Simulation summary

tetragonal Al3AuRu2 (P4/mmm) by HSE06 hybrid DFT => computed E_gap 0.00 eV
H2CdO2 (Cm), +3% biaxial strain in the (001) plane by HSE06 hybrid DFT => computed E_gap 3.41 eV [lab value: H2CdO2 (P-3m1): band gap 4.45 eV (nanostructure, 40 nm, optical absorption)]
monoclinic ordered Rb0.5Cs0.25K0.25AgS (C2/m), +2% biaxial strain in the (100) plane by r2SCAN meta-GGA => computed E_gap 0.81 eV
cubic AlLiMoOs (F-43m), -1.2% biaxial strain in the (001) plane by HSE06 hybrid DFT => computed E_gap 0.00 eV
orthorhombic ordered Ga0.5Al0.5N (Pmn21), -1.5% biaxial strain in the (001) plane by DD-RSH-CAM => computed E_gap 4.97 eV
monoclinic ordered InSe0.5S0.5 (Cm) by HSE06+D3(BJ) => computed E_gap 1.86 eV
triclinic ordered AgTa0.5Nb2.5O8 (P1) by HSE06 hybrid DFT => computed E_gap 3.03 eV
monoclinic Cd3GaIn2P3Se3 (Cm) by HSE06 hybrid DFT => computed E_gap 1.41 eV
elpasolite AlH6K2Li by QSGW => computed E_gap 5.71 eV
α-quartz GeO2 (P3121), +6.75% shear strain between [1-100] and [11-20] by PBEsol+D3 => computed E_gap 3.44 eV [lab value: unstrained GeO2 (hexagonal, quartz type, P3121): band gap 6.6 eV]
monoclinic Cd3LiO4Tl (Cm), on the lattice of CsLiCd3O4 by mBJ => computed E_gap 2.26 eV
rhombohedral ordered SnS0.6Se0.4 (R-3m), on the lattice of Pb5S3Se2 by HSE06 hybrid DFT => computed E_gap 0.00 eV [lab value: SnS0.6Se0.4 (alloy, Pnma): band gap 1.13 eV (nanostructure, diffuse reflectance)]
orthorhombic GeHfS8Si2 (Cmm2) by DFT (PBEsol) => computed E_gap 0.00 eV
orthorhombic CuLa2Mg3 (Pmm2) by DFT (PBEsol) => computed E_gap 0.00 eV
Cs2CaMgAs2 (P-4m2) by r2SCAN meta-GGA => computed E_gap 1.67 eV
SrZn2MgGa (I4mm) by HSE06 hybrid DFT => computed E_gap 0.00 eV
tetragonal GeMgP2 (P-4m2), -1.5% uniaxial strain along [100], other dimensions held by HSE03 => computed E_gap 0.76 eV [lab value: unstrained GeMgP2 (sphalerite, F-43m): band gap 2.0 eV]
tetragonal RhTa4Zr (P4/mmm) by AM05 => computed E_gap 0.00 eV
trigonal H6IrNaPb (P3m1) by HSE06 hybrid DFT => computed E_gap 2.95 eV
trigonal GeLu3S2 (P-3m1) by HSE06 hybrid DFT => computed E_gap 0.00 eV
ZrNbW4 (F-43m) by PBEsol+DMFT => computed E_gap 0.00 eV
Al3GaC2O2 (Fmm2), +1.6% uniaxial strain along [010], other dimensions held by AM05 => computed E_gap 0.95 eV
alpha-cristobalite O2Si, +2% biaxial strain in the (110) plane, other dimensions held by HSE06 hybrid DFT => computed E_gap 7.31 eV [lab value: unstrained O2Si (hexagonal, P3121): band gap 8.9 eV (direct)]
tetragonal AgBaGa6 (P4/mmm) by HSE06 hybrid DFT => computed E_gap 0.00 eV
monoclinic KNa2O3PS (Cm), -1.5% biaxial strain in the (001) plane, other dimensions held by DD-RSH-CAM => computed E_gap 7.62 eV
trigonal ordered VS1.5Te0.5 (P3m1), on the lattice of Ge2S3Te by PBEsol+DMFT => computed E_gap 0.00 eV
orthorhombic ordered Ga0.5Al0.5As0.5Sb0.5 (Pmm2), -0.8% biaxial strain in the (001) plane by DFT-LDA (remark: doubtful: the gap is so narrow that the bands may be crossed or inverted) => computed E_gap 0.14 eV
orthorhombic Na2Te4TiTl2 (C222) by PBEsol+DMFT => computed E_gap 1.28 eV
monoclinic ordered Hf0.5Ti0.5Te2 (P2/m), at 6 GPa by HISS+SOC => computed E_gap 0.00 eV
Zn3BiI3 (Pm), on the lattice of Zn3SbI3 by HSE06 hybrid DFT => computed E_gap 1.10 eV
GeSi2 (Imma), -3% biaxial strain in the (001) plane, other dimensions held by HSEsol => computed E_gap 0.69 eV
tetragonal BaGe2RhSn (I4mm) by AM05 => computed E_gap 0.00 eV